r2SCAN predicts that TiNb$_{2}$TaC$_{4}$ (P2/m) (remark: without LO-TO splitting) has an ω$_{max}$(Γ) of 716 cm-1.

r2SCAN gives HfZrTi$_{2}$NbN$_{5}$ (Imm2) a DOS near E$_{F}$ (about ±0.2 eV) of 0.402 states/eV per atom.

PBEsol predicts that Ba$_{2}$Fe$_{2}$OS$_{2}$F$_{2}$ (I4/mmm) has a formation energy of -2.0 eV atom⁻¹.

PBE+D3(BJ) gives W$_{4}$SSe$_{7}$ (Cm) (+3% axial strain along [100] at fixed cross-section) a strain energy of 2.846 meV atom⁻¹ and an applied uniaxial stress (σ > 0 for tension) of 1.491 GPa.

PBE predicts that rock-salt ZrN (P = 2.5 GPa) has a DOS near E$_{F}$ (about ±0.2 eV) of 0.338 states/eV per atom, an avg. Fermi velocity v$_{F}$ of 10.07 10⁵ m/s, a Drude plasma energy ħω_p averaged over directions of 8.752 eV and a directionally averaged resistivity–mean free path product of 6.712 10⁻¹⁶ Ω m². Measurements on ZrN (Fm-3m) find a plasma energy of 8.07 eV (film, 295 K, Drude-Lorentz fit to published optical spectra).

MACE-MPA-0 (machine-learned potential) predicts that Pb$_{2}$SeTe (P3m1) (remark: without LO-TO splitting) has an ω$_{max}$(Γ) of 110 cm-1.

rev-vdW-DF2 predicts that WZrSeTe$_{3}$ (P3m1) has a DOS near E$_{F}$ (about ±0.2 eV) of 0.334 states/eV per atom.

LDA predicts that Au$_{4}$In$_{7}$Sn (P$\bar{4}$3m) has a lowest ω$_{opt}$(Γ) (< 0 if imaginary) of 52.73 cm-1.